AuBe5-type ZrNi5 in F-43m
functional: HSEsol
lattice constant a: 6.610 Å
experiment: a = 6.702 Å (C15b)

cubic Rb2S
functional: BEEF-vdW
lattice constant a: 7.904 Å
experiment: a = 7.65 Å (antifluorite)

thallium telluride (Tl2Te3) in Cc, on the r2SCAN+rVV10 structure
functional: G0W0@PBE
computed band gap: 0.66 eV
experiment: Tl2Te3 (C2/c): band gap = 0.7 eV

Tl3AsSe3 in R3m
functional: HSE06+D3
computed least direct gap: 0.79 eV
experiment: band gap = 1.3 eV

chalcopyrite ZnSnAs2 in I-42d
functional: HSE06+D3
Debye temperature: 291 K
experiment: Debye temperature = 271 K (from data near 4 K, thermal conductivity)

SnNb2O6 in C2/c
functional: HSE06
volume: 13.0 Å³ per atom
experiment: volume = 12.87 Å³/atom (diffraction)

Li2O in Fm-3m
functional: r2SCAN+D4
isotropic shear modulus: 77.4 GPa
isotropic Young's modulus: 180 GPa
isotropic Poisson's ratio: 0.161
elastic constant C11: 221 GPa
elastic constant C12: 21.9 GPa
elastic constant C13: 21.9 GPa
experiment: Young's modulus = 140 GPa (ceramic), C11 = 202 GPa (300 K, inelastic neutron scattering), C12 = 25 GPa

RbBiGeS4 in P21/c, on the r2SCAN+rVV10 structure
functional: G0W0@r2SCAN
computed least direct gap: 3.07 eV

alpha-Tl
functional: MS2
longitudinal speed of sound: 1.98 km/s
transverse speed of sound: 0.750 km/s
Debye temperature: 80.7 K
experiment: longitudinal speed of sound = 1630 m/s (hcp), transverse speed of sound = 480 m/s, Debye temperature = 96 K (moderate-temperature value)

gadolinium vanadium oxide (GdVO4) in I41/amd
functional: rVV10
isotropic shear modulus: 45.3 GPa
isotropic Young's modulus: 122 GPa
isotropic Poisson's ratio: 0.343
elastic constant C11: 234 GPa
elastic constant C12: 45.6 GPa
elastic constant C13: 81.9 GPa

ytterbium telluride (YbTe) in Fm-3m
functional: MS2
remark: without LO-TO splitting
highest zone-center phonon frequency: 128 cm⁻¹
experiment: zone-centre TO phonon = 98 cm⁻¹ (IR)

perovskite KTaO3
functional: vdW-DF-cx
formation energy: -2.80 eV per atom
experiment: formation enthalpy = -1408 kJ/mol (perovskite, powder, calorimetry)

SbSeI in Pnma, on the r2SCAN+rVV10 structure
functional: G0W0@r2SCAN, plus r2SCAN's shift by spin-orbit coupling
computed band gap: 2.02 eV
experiment: optical gap = 1.63 eV (optical absorption)

AlB2-type HfB2 in P6/mmm
functional: r2SCAN+D3
bulk modulus: 262 GPa
experiment: bulk modulus = 210 GPa (298 K, derived from measured Young's and shear moduli; common value for TiB2, ZrB2 and HfB2)

thulium sulfide (Tm2S3) in Ia-3
functional: r2SCAN+D3
lattice constant a: 12.431 Å
experiment: a = 12.449 Å (θ, Mn2O3 type)

rock-salt CoO in Fm-3m
functional: BEEF-vdW
remark: without LO-TO splitting
highest zone-center phonon frequency: 298 cm⁻¹
experiment: highest zone-centre phonon = 335.2 cm⁻¹ (295 K, infrared reflectivity)

NaCl-type BaTe
functional: r2SCAN+D4
lattice constant a: 7.036 Å
experiment: a = 7 Å (cF8)

D03 Fe3Al
functional: revTPSS
net magnetic moment: 1.50 μB per atom
experiment: saturation moment per atom = 1.3 μB

platinum telluride (PtTe) in R-3m
functional: r2SCANh
formation energy: -0.42 eV per atom

cesium gadolinium cadmium selenide (CsGdCdSe3) in Cmcm
functional: PBE
computed band gap: 1.43 eV
experiment: band gap = 2.54 eV (single crystal, (001) face)

w-AlN
functional: revPBE
volume: 10.8 Å³ per atom
experiment: volume = 10.43 Å³/atom (diffraction)

B2 YAu
functional: r2SCAN+D4
volume: 22.8 Å³ per atom
experiment: volume = 22.54 Å³/atom (diffraction)

CsCl-type TlCl, on the r2SCAN+rVV10 structure
functional: r2SCAN with spin-orbit coupling, by independent particles and with the shift to HSE06's gap, where absorption reaches 1 per μm
remark: by direct transitions alone, 0.44 eV above the indirect gap
computed optical gap: 2.55 eV
experiment: band gap = 3.2 eV (single crystal, luminescence excitation spectra)

NaMnF3 in Pnma
functional: r2SCAN+D3
bulk modulus: 69 GPa

cesium dysprosium zinc telluride (CsDyZnTe3) in Cmcm
functional: vdW-DF2
formation energy: -1.15 eV per atom

ZnSO4·7H2O in P212121
functional: revPBE+D3
volume: 8.9 Å³ per atom

mercury indium telluride (HgIn2Te4) in I-42m
functional: HSE06, corrected for spin-orbit coupling
computed least direct gap: 0.91 eV
experiment: band gap = 0.9 eV (defect stannite, single crystal, 300 K, direct, E perpendicular to c, electroreflectance)

rock-salt CsF
functional: PBE0
computed band gap: 7.91 eV
experiment: band gap = 10.0 eV

L12 CrPt3
functional: r2SCAN
cohesive energy: 5.45 eV per atom

δ-Er2S3 in P21/m
functional: rVV10
formation energy: -2.15 eV per atom

ferroselite (FeSe2)
functional: revTPSS
longitudinal speed of sound: 5.98 km/s
transverse speed of sound: 3.68 km/s
Debye temperature: 476 K
experiment: Debye temperature = 366 K (calorimetric)

lutetium germanide (Lu5Ge3) in P63/mcm
functional: B3LYP
volume: 23.8 Å³ per atom